Calculated properties

crystal & space group & system & functional & calculated direct band gap [eV] & experiment \\
\hline
delafossite AgInO2 & R-3m & - & r2SCAN+rVV10 & 1.51 & smallest direct gap 3.0 eV (3-layer polytype, powder, diffuse reflectance) \\
alpha-Al2O3 & - & - & B3LYP & 8.41 & band gap 8.7 eV (hR10, ceramic, >99% purity) \\
MgO & - & using the r²SCAN-relaxed structure & DD-RSH-CAM & 8.57 & band gap 8.0 eV (rock-salt, approximate value) \\
Mg3(BO3)2 & Pnnm & - & r2SCANh & 7.52 & - \\
potassium red bronze (KMo3O9) & - & structure from r2SCAN with a Hubbard U correction & r2SCAN0 & 1.83 & - \\
kesterite Cu2ZnGeS4 & - & using the r²SCAN-relaxed structure & PBE0 & 2.57 & band gap 2.07 eV (300 K, optical transmission) \\
sillenite-type Bi12GeO20 & - & using the r²SCAN-relaxed structure & PBEsol-1/2 & 4.48 & - \\
Ruddlesden-Popper Sr2TiO4 & I4/mmm & using the r²SCAN-relaxed structure & B3LYP & 4.00 & - \\
cotunnite-type PbBr2 & Pnma & after r2SCAN+rVV10 structural relaxation & QSGW & 5.61 & band gap 4.23 eV (from exciton spectrum) \\
β-CdTeO3 & Pnma & - & HSE06, corrected for spin-orbit coupling & 3.96 & - \\
gamma-Ge3N4 & Fd-3m & using the r²SCAN-relaxed structure & r2SCANh & 3.43 & - \\
α-SnSe & - & after r2SCAN+rVV10 structural relaxation & DD-r2SCANH with spin-orbit coupling & 1.40 & smallest direct gap 1.06 eV (orthorhombic layered, single crystal, 300 K, spectroscopic ellipsometry) \\